Calculated properties

MACE-MPA-0 (machine-learned potential) run on In2CO (space group P4/mmm, #123) (remark: without LO-TO splitting) finished: highest Γ-point phonon frequency = 400 cm-1
Stillinger-Weber (force field) run on CdZn2S2Te (space group P3m1) (remark: without LO-TO splitting) finished: highest Γ-point phonon frequency = 442 cm-1
DFT-PBEsol run on GeS (germanium monosulfide), freestanding sheet (remark: without LO-TO splitting) finished: highest Γ-point phonon frequency = 333 cm-1
PET-OMat-S (machine-learned potential) run on zirconium tungsten oxide ZrWO2 (space group P-6, #174) (remark: without LO-TO splitting) finished: highest Γ-point phonon frequency = 497 cm-1
PET-OMat-S (machine-learned potential) run on lutetium lanthanum iridium boride LuLaIr6B4 (space group P6/mmm, #191) (remark: without LO-TO splitting) finished: highest Γ-point phonon frequency = 717 cm-1
EAM (force field) run on ZrMoPd6 intermetallic (space group Pmm2, #25) (remark: without LO-TO splitting) finished: highest Γ-point phonon frequency = 214 cm-1
vdW-DF run on B2S3 (boron sulfide) (space group R-3c, #167) (remark: without LO-TO splitting) finished: highest Γ-point phonon frequency = 831 cm-1
DFT-PBE run on YInN2 (space group P4/nmm) (remark: without LO-TO splitting) finished: highest Γ-point phonon frequency = 579 cm-1
DFT-PBEsol run on B2 TiZn (remark: without LO-TO splitting) finished: highest Γ-point phonon frequency = 232 cm-1
DFT-PBE run on LiF2H (space group R-3m, #166), +2% biaxial strain in the (0001) plane, other dimensions held (remark: without LO-TO splitting) finished: highest Γ-point phonon frequency = 1592 cm-1
DFT (LDA) run on osmium germanide OsGe (space group P213, #198), on the lattice of OsSi (remark: without LO-TO splitting) finished: highest Γ-point phonon frequency = 341 cm-1
DFT (r2SCAN) run on PbSnSSe (space group Pmm2, #25), +1.5% shear strain between [010] and [100] (remark: without LO-TO splitting) finished: highest Γ-point phonon frequency = 176 cm-1
PET-OMAD-S (machine-learned potential) run on Ga2AlAs3 (space group P3m1) (remark: without LO-TO splitting) finished: highest Γ-point phonon frequency = 356 cm-1
DFT-PBEsol run on ordered Ta0.5Nb0.5Al3 (space group Cmmm, #65) (remark: without LO-TO splitting) finished: highest Γ-point phonon frequency = 397 cm-1
MACE-MPA-0 (machine-learned potential) run on Pb3ZnS2Se2 (space group Cm) (remark: without LO-TO splitting) finished: highest Γ-point phonon frequency = 273 cm-1
MACE-MPA-0 (machine-learned potential) run on copper indium scandium oxide Cu2InScO4 (space group P-3m1, #164) (remark: without LO-TO splitting) finished: highest Γ-point phonon frequency = 679 cm-1
SevenNet-l3i5 (machine-learned potential) run on CaBe2CS (space group P3m1, #156), +3.6% biaxial strain in the (0001) plane (remark: without LO-TO splitting) finished: highest Γ-point phonon frequency = 837 cm-1
DFT-PBE run on Rb2MoO4 (rubidium molybdate) (space group Fd-3m, #227) (remark: without LO-TO splitting) finished: highest Γ-point phonon frequency = 864 cm-1
SevenNet-l3i5 (machine-learned potential) run on BiInO2S (space group I4mm) (remark: without LO-TO splitting) finished: highest Γ-point phonon frequency = 504 cm-1
DFT-PBE run on CaTiO3 (calcium titanate) (space group P4mm, #99), on the lattice of PbTiO3 (remark: without LO-TO splitting) finished: highest Γ-point phonon frequency = 744 cm-1
PET-OMat-S (machine-learned potential) run on scandium indium aluminum nitride Sc2InAlN4 (space group C2/m, #12) (remark: without LO-TO splitting) finished: highest Γ-point phonon frequency = 632 cm-1
DFT (LDA) run on titanium tin selenide TiSnSe4, freestanding sheet, +1.5% biaxial strain in its plane (remark: without LO-TO splitting) finished: highest Γ-point phonon frequency = 263 cm-1
DFT-PBEsol run on ordered AlP0.5As0.5 (space group R3m, #160), +0.75% biaxial strain in the (11-20) plane (remark: without LO-TO splitting) finished: highest Γ-point phonon frequency = 409 cm-1
DFT-PBE run on wurtzite GaN (space group P63mc), +2.4% biaxial strain in the (11-20) plane, other dimensions held (remark: without LO-TO splitting) finished: highest Γ-point phonon frequency = 610 cm-1; vs experiment: unstrained GaN (P63mc): highest zone-centre phonon = 692 cm⁻¹ (300 K, inelastic x-ray scattering)